Computed values

LuIn2Ga (#123), uniaxial [100] strain of +0.8%
functional: r2SCAN
computed band-gap energy: 0.00 eV

WMoSe2Te2 (#187), -1.5% (0001) biaxial strain
functional: PBE+D3(BJ)
computed band-gap energy: 0.50 eV

Sb4S4BrI3 (#6), uniaxial ε_[001] = +1%, ε_⊥ = 0
functional: HSE06@PBE
remark: doubtful: the step to a band edge, which was taken from another method's bands, may not hold here
computed band-gap energy: 2.22 eV

In3GaAl2N6 (#8), uniaxial ε_[100] = -3%, ε_⊥ = 0
functional: HSE06@PBE
computed band-gap energy: 1.83 eV

TiGeO4 (Cmmm), on the lattice of SnGeO4
functional: HSE06
computed band-gap energy: 2.48 eV

InPS2Te2 (C2)
functional: r²SCAN+D3(BJ)
computed band-gap energy: 0.45 eV

ZrHfS4 (#115)
functional: HSE06@PBE
computed band-gap energy: 1.78 eV

BN (F-43m), at 3 GPa
functional: PBEsol
computed band-gap energy: 4.29 eV
observed: BN (zincblende, F-43m) at ambient pressure: band gap 6.4 eV (300 K, indirect)

Zn2GaAl3O8 (#166)
functional: PBE
computed band-gap energy: 3.64 eV

CrNbTe4, ultrathin sheet
functional: HSE06
computed band-gap energy: 0.00 eV

Ba2Sc4HfZrO12 (Pm), at 4 GPa
functional: HSE06
computed band-gap energy: 5.08 eV

InGa2As2Bi (#156), at the lattice parameters of InGa2Sb2Bi
functional: LDA
computed band-gap energy: 0.00 eV

SnSe, ultrathin sheet, at the lattice parameters of GeSe
functional: HSE03
computed band-gap energy: 1.28 eV

WSnS4 (#51), uniaxial [010] strain of +0.5%
functional: r²SCAN+rVV10
remark: doubtful: it relaxed to a cell whose proportions differ from the given one's by over 8%
computed band-gap energy: 0.00 eV

Ruddlesden-Popper Sr2ZrO4 (#139), -1.5% (001) biaxial strain
functional: HSE06@PBE
computed band-gap energy: 5.29 eV

cubic HfO2 (Fm-3m)
functional: LDA
computed band-gap energy: 3.78 eV
observed: HfO2 (phase not stated): band gap 6.0 eV

AlH3 (#167), 4.5 GPa
functional: HSE06@PBE
computed band-gap energy: 3.90 eV
observed: AlH3 (R-3c) at ambient pressure: optical gap 3.72 eV (powder, UV-vis diffuse reflectance absorption edge)

rock-salt CsF
functional: HSE06@PBE
computed band-gap energy: 7.49 eV
observed: band gap 9.8 eV (NaCl structure)

CoTa2O6 (P42/mnm), no spin
functional: LDA
computed band-gap energy: 0.00 eV
observed: CoTa2O6 (P42/mnm): optical gap 3.22 eV (taking the gap as direct, at an unstated temperature, by diffuse reflectance, on a powder)

Ta3VO10 (#6), at the lattice parameters of Ta3NbO10
functional: LDA
computed band-gap energy: 1.40 eV

Al3P2As (P3m1)
functional: PBEsol
computed band-gap energy: 1.22 eV

YCuTe2 (#156), +1.2% (10-10) biaxial strain
functional: PBE0
computed band-gap energy: 1.76 eV
observed: unstrained YCuTe2 (low-temperature trigonal, P-3m1): band gap 0.6 eV (ceramic)

CdHgSTe (#3)
functional: r2SCAN
computed band-gap energy: 0.68 eV

SrPbZr2O6 (#25), uniaxial [010] strain of +0.5%
functional: LDA
computed band-gap energy: 3.26 eV